{"compound": "CeCu₂SiGe", "space_group": "I4mm", "system": "-1.6% biaxial strain in the (100) plane", "method": "DFT-PBEsol", "cell parameter along the c axis [Å]": 9.681, "density [g/cc]": 7.668, "mean nearest-neighbour distance [Å]": 2.494, "shortest Cu–neighbor distance in the first coordination shell [Å]": 2.325, "maximum distance from Cu to its first-shell neighbors [Å]": 2.423, "ε⊥ (normal to the (100) plane) [%]": 1.057}
{"compound": "monoclinic InSe", "method": "PBE0", "computed E_gap [eV]": 1.78, "expt.": "InSe (ε and β): band gap = 1.25 eV (298 K, direct, approximate)"}
{"compound": "2H-WSSe", "space_group": "P6₃mc", "system": "+3% shear strain between [1-100] and [11-20]", "method": "PET-MAD-S 1.6+D3(BJ) (machine-learned potential)", "remark": "without LO-TO splitting", "highest-frequency Γ mode without LO–TO splitting [cm⁻¹]": 414, "expt.": "WSSe (Janus 2H-type monolayer, P3m1): highest zone-centre phonon = 420 cm⁻¹ (monolayer, 298 K, Raman)"}
{"compound": "MgGeO₃", "space_group": "C2/m", "method": "DFT-PBE", "Voigt–Reuss–Hill shear modulus [GPa]": 66.82, "E_VRH [GPa]": 167.8, "Poisson's ratio (Voigt–Reuss–Hill average)": 0.256, "polycrystalline longitudinal sound velocity [km/s]": 6.916, "transverse elastic wave velocity in the polycrystal [km/s]": 3.962, "expt.": "MgGeO3 (ilmenite structure, R-3): longitudinal speed of sound = 7.97 km/s (polycrystal), transverse speed of sound = 4.21 km/s (polycrystal)"}
{"compound": "Ni₂GeSi", "space_group": "Pmm2", "system": "-1% uniaxial strain along [100]", "method": "DFT-r2SCAN", "computed E_gap [eV]": 0.00}
{"compound": "Ge4Se3S", "space_group": "P-1", "method": "PET-MAD-S 1.6 (machine-learned potential)", "remark": "doubtful: it includes the strain energy of another functional's geometry", "ΔHf [eV per atom]": -0.19}
{"compound": "Ge₂Bi₂STe₄", "space_group": "Cm", "method": "DFT-PBE", "remark": "doubtful: the gap is so narrow that the bands may be inverted", "electron effective mass m* [m0]": 0.12}
{"compound": "Ti₂NbCN₂", "space_group": "Amm2", "system": "+1% biaxial strain in the (100) plane, other dimensions held", "method": "r²SCAN+rVV10", "DOS near EF (about ±0.4 eV) [states/eV per atom]": 0.378}
{"compound": "BeTe", "space_group": "F-43m", "method": "DFT-PBE", "density [g/cc]": 4.993, "mean nearest-neighbour distance [Å]": 2.453, "unit-cell parameter a [Å]": 5.664, "mean distance between the tellurium site and the 4 closest atoms [Å]": 2.453, "expt.": "density = 5.09 g/cm³ (zincblende, calculated (X-ray) density), a = 5.626 Å (sphalerite, 298 K)"}
{"compound": "fcc Cr", "method": "SevenNet-0 (machine-learned potential)", "cell volume per atom [Å3/atom]": 11.9, "expt.": "volume = 12.46 Å³/atom (diffraction)"}
{"compound": "K₂AuF₄", "space_group": "C2/m", "system": "started as P2/c", "method": "DFT-PBE", "ΔHf [eV per atom]": -1.89}
{"compound": "L10 PdZn", "space_group": "P4/mmm", "method": "DFT-PBE", "density [g/cc]": 9.866, "mean nearest-neighbour distance [Å]": 2.675, "unit-cell parameter a [Å]": 2.902, "cell parameter along the c axis [Å]": 3.433, "mean distance between the palladium site and the 12 closest atoms [Å]": 2.751, "expt.": "a = 2.899, c = 3.346 Å (diffraction)"}
{"compound": "CoAu₄", "space_group": "P-1", "method": "DFT-PBEsol", "density [g/cc]": 17.72, "mean nearest-neighbour distance [Å]": 2.775, "unit-cell parameter a [Å]": 3.935, "b [Å]": 4.896, "cell parameter along the c axis [Å]": 4.902, "mean distance between the gold site and the 12 closest atoms [Å]": 2.824}
{"compound": "CoTi₃O₇", "space_group": "R-3", "method": "PBE+U", "unit-cell parameter a [Å]": 7.892, "cell parameter along the c axis [Å]": 14.60}
{"compound": "Cd₃Ag₅", "space_group": "Pm", "method": "SevenNet-0 (machine-learned potential)", "cell volume per atom [Å3/atom]": 19.3}
{"compound": "FeTaO₄", "space_group": "F222", "system": "+1.6% uniaxial strain along [100]", "method": "DFT-PBEsol", "net spin moment [μB per atom]": 0.00}
{"compound": "double perovskite Gd₂NiRuO₆", "method": "PBE+U", "ΔHf [eV per atom]": -2.62}
{"compound": "Ag₃Cu₂NiSn₂", "space_group": "Pm", "method": "DFT-PBEsol", "unit-cell parameter a [Å]": 4.941, "b [Å]": 4.474, "cell parameter along the c axis [Å]": 5.724, "density [g/cc]": 9.802, "mean nearest-neighbour distance [Å]": 2.696, "lattice angle β of the conventional cell [deg]": 90.39}
{"compound": "AlP", "space_group": "R-3m", "method": "PET-OMat-S (machine-learned potential)", "cell volume per atom [Å3/atom]": 21.5}
{"compound": "AuAlI4", "space_group": "R-3m", "method": "PBE+D3", "cell volume per atom [Å3/atom]": 33.5}
{"compound": "Cs₂PbGeI₆", "space_group": "P4/mmm", "method": "DFT-PBE", "unit-cell parameter a [Å]": 6.240, "cell parameter along the c axis [Å]": 12.40, "density [g/cc]": 4.494, "mean nearest-neighbour distance [Å]": 3.307}
{"compound": "SnGe₂Si₃N₈", "space_group": "Pm", "method": "DFT-PBEsol", "electron effective mass m* [m0]": 0.35}
{"compound": "Ti2NBr", "space_group": "P-6m2", "method": "DFT-PBEsol", "unit-cell parameter a [Å]": 3.065, "cell parameter along the c axis [Å]": 6.463, "density [g/cc]": 5.987, "mean nearest-neighbour distance [Å]": 2.293, "shortest Br–neighbor distance in the first coordination shell [Å]": 2.644, "maximum distance from Br to its first-shell neighbors [Å]": 2.644}
{"compound": "KCrSe2", "space_group": "R-3m", "system": "+0.5% biaxial strain in the (0001) plane", "method": "DFT-PBE", "unit-cell parameter a [Å]": 3.879, "cell parameter along the c axis [Å]": 22.17, "density [g/cc]": 4.295, "mean nearest-neighbour distance [Å]": 2.764, "shortest Se–neighbor distance in the first coordination shell [Å]": 2.595, "maximum distance from Se to its first-shell neighbors [Å]": 2.595, "expt.": "unstrained KCrSe2 (R-3m): a = 3.801, c = 22.056 Å (single crystal, 100 K, single-crystal X-ray diffraction)"}
{"compound": "PbZrO3", "space_group": "I4/m", "system": "on the lattice of PbTiO3", "method": "DFT-PBE", "directionally averaged hole effective mass (harmonic mean) [m0]": 1.197}
{"compound": "SiC", "space_group": "P-6m2", "method": "SCAN", "cell volume per atom [Å3/atom]": 9.0, "expt.": "SiC (R3m): volume = 10.33 Å³/atom (diffraction)"}
{"compound": "Ca₂CuO₂Cl₂", "space_group": "I4/mmm", "method": "SevenNet-0 (machine-learned potential)", "cell volume per atom [Å3/atom]": 16.6, "expt.": "volume = 15.99 Å³/atom (diffraction)"}
{"compound": "cubic perovskite SrRuO₃", "method": "DFT-PBEsol", "remark": "doubtful", "DOS near EF (about ±0.2 eV) [states/eV per atom]": 0.609, "largest atomic spin magnetic moment [μB]": 0.925, "expt.": "SrRuO3 (perovskite, Pnma): ordered moment = 1.4 μB (for Ru, neutron diffraction)"}
{"compound": "TaNb₂CN₂", "space_group": "Imm2", "method": "DFT-PBE", "cell volume per atom [Å3/atom]": 11.0}
{"compound": "Co₄InGaO₇", "space_group": "P6₃/mmc", "method": "PBE+U", "net spin moment [μB per atom]": 0.00}
{"compound": "BaRuBi₂", "space_group": "I4/mmm", "method": "DFT-PBE", "density [g/cc]": 8.672, "mean nearest-neighbour distance [Å]": 3.078, "unit-cell parameter a [Å]": 4.634, "cell parameter along the c axis [Å]": 23.41, "mean distance between the ruthenium site and the 4 closest atoms [Å]": 2.714}
{"compound": "CoNiCuAl₃", "space_group": "P3m1", "method": "EAM (force field)", "bulk modulus K [GPa]": 86}